We ran PET-MAD-S 1.6 (machine-learned potential) on cubic NaCsGeH6 (F-43m) and found that its G_Hill is 4.11 GPa, its isotropic Young's modulus in the Voigt–Reuss–Hill (VRH) scheme is 11.55 GPa, its single-crystal elastic constant C11 is 22.78 GPa, its single-crystal elastic constant C12 is 18.89 GPa, its single-crystal elastic constant C44 is 6.74 GPa and its polycrystalline Poisson's ratio ν (Hill average) is 0.405.

When monoclinic MgCd2ZnS4 (Pm) is calculated with PET-OMat-S (machine-learned potential), the G_Hill is 20.47 GPa, the isotropic Young's modulus in the Voigt–Reuss–Hill (VRH) scheme is 54.73 GPa, the polycrystalline Poisson's ratio ν (Hill average) is 0.337, the polycrystalline longitudinal elastic wave velocity vl is 4.647 km/s, the transverse wave speed cT in a polycrystalline solid is 2.306 km/s and the ΘD (elastic) is 267.6 K.

As measured, Ag (Fm-3m) has a shear modulus of 28.6 GPa, a Young's modulus of 75.8 GPa (298 K), a C11 of 120 GPa (fcc, single crystal, 298 K), a C12 of 93 GPa (single crystal, 300 K), a C44 of 46.1 GPa (fcc, 298 K) and a Poisson's ratio of 0.38 (fcc). We ran GFN1-xTB (tight binding) on cubic metallic silver (Fm-3m) and found that its G_Hill is 23.40 GPa, its isotropic Young's modulus in the Voigt–Reuss–Hill (VRH) scheme is 65.66 GPa, its single-crystal elastic constant C11 is 132.6 GPa, its single-crystal elastic constant C12 is 103.0 GPa, its single-crystal elastic constant C44 is 31.79 GPa and its polycrystalline Poisson's ratio ν (Hill average) is 0.403.

In experiments on Ge (Fd-3m), the shear modulus is 54.8 GPa, the Young's modulus is 130 GPa, the C11 is 128.9 GPa (single crystal, 298 K), the C12 is 48 GPa (diamond), the C44 is 67.1 GPa (at room temperature, by ultrasonic waves, on a single crystal) and the Poisson's ratio is 0.278 (cubic). When germanium-I is calculated with GFN1-xTB (tight binding), the G_Hill is 32.91 GPa, the isotropic Young's modulus in the Voigt–Reuss–Hill (VRH) scheme is 85.26 GPa, the single-crystal elastic constant C11 is 104.1 GPa, the single-crystal elastic constant C12 is 52.16 GPa, the single-crystal elastic constant C44 is 38.57 GPa and the polycrystalline Poisson's ratio ν (Hill average) is 0.295.

When Zn3H4O5 (P-3m1) is calculated with rev-vdW-DF2, the G_Hill is 30.39 GPa, the isotropic Young's modulus in the Voigt–Reuss–Hill (VRH) scheme is 78.86 GPa, the single-crystal elastic constant C11 is 156.0 GPa, the single-crystal elastic constant C12 is 82.01 GPa and the single-crystal elastic constant C13 is 21.89 GPa.

We ran PET-OMat-S (machine-learned potential) on Ti2CSi (R-3m) and found that its G_Hill is 81.89 GPa, its isotropic Young's modulus in the Voigt–Reuss–Hill (VRH) scheme is 209.5 GPa, its single-crystal elastic constant C11 is 281.2 GPa, its single-crystal elastic constant C12 is 102.5 GPa, its single-crystal elastic constant C13 is 87.67 GPa and its single-crystal elastic constant C33 is 303.8 GPa.

When tetragonal ordered InAs0.5Sb0.5 (P-4m2) is calculated with LDA, the G_Hill is 22.90 GPa, the isotropic Young's modulus in the Voigt–Reuss–Hill (VRH) scheme is 59.91 GPa, the single-crystal elastic constant C11 is 86.09 GPa, the single-crystal elastic constant C12 is 28.72 GPa, the single-crystal elastic constant C13 is 41.76 GPa and the single-crystal elastic constant C33 is 72.00 GPa.

When rhombohedral Hf2Nb3C5 (R-3m) is calculated with MACE-MPA-0 (machine-learned potential), the G_Hill is 186.9 GPa, the isotropic Young's modulus in the Voigt–Reuss–Hill (VRH) scheme is 466.3 GPa, the single-crystal elastic constant C11 is 537.6 GPa, the single-crystal elastic constant C12 is 169.4 GPa, the single-crystal elastic constant C13 is 200.7 GPa and the single-crystal elastic constant C33 is 555.0 GPa.

When rock-salt BaS (Fm-3m) is calculated with PET-OMat-S (machine-learned potential), the G_Hill is 24.15 GPa, the isotropic Young's modulus in the Voigt–Reuss–Hill (VRH) scheme is 60.67 GPa, the single-crystal elastic constant C11 is 89.74 GPa, the single-crystal elastic constant C12 is 17.39 GPa, the single-crystal elastic constant C44 is 18.32 GPa and the polycrystalline Poisson's ratio ν (Hill average) is 0.256.

When HfCoNi2Si4 (Pm) is calculated with MACE-MPA-0 (machine-learned potential), the G_Hill is 55.38 GPa, the isotropic Young's modulus in the Voigt–Reuss–Hill (VRH) scheme is 146.9 GPa, the polycrystalline Poisson's ratio ν (Hill average) is 0.326, the polycrystalline longitudinal elastic wave velocity vl is 5.405 km/s, the transverse wave speed cT in a polycrystalline solid is 2.745 km/s and the ΘD (elastic) is 387.6 K.

When rhombohedral Ru2CoNiSi8 (R-3m) is calculated with SevenNet-0 (machine-learned potential), the G_Hill is 4.82 GPa, the isotropic Young's modulus in the Voigt–Reuss–Hill (VRH) scheme is 14.32 GPa, the single-crystal elastic constant C11 is 148.3 GPa, the single-crystal elastic constant C12 is 141.5 GPa, the single-crystal elastic constant C13 is 149.9 GPa and the single-crystal elastic constant C33 is 203.4 GPa.

We ran GFN1-xTB (tight binding) on rock-salt InN (Fm-3m) and found that its G_Hill is 71.92 GPa, its isotropic Young's modulus in the Voigt–Reuss–Hill (VRH) scheme is 180.8 GPa, its E − EWZ is 126.2 meV per atom, its polycrystalline Poisson's ratio ν (Hill average) is 0.257, its polycrystalline longitudinal elastic wave velocity vl is 5.428 km/s and its transverse wave speed cT in a polycrystalline solid is 3.106 km/s.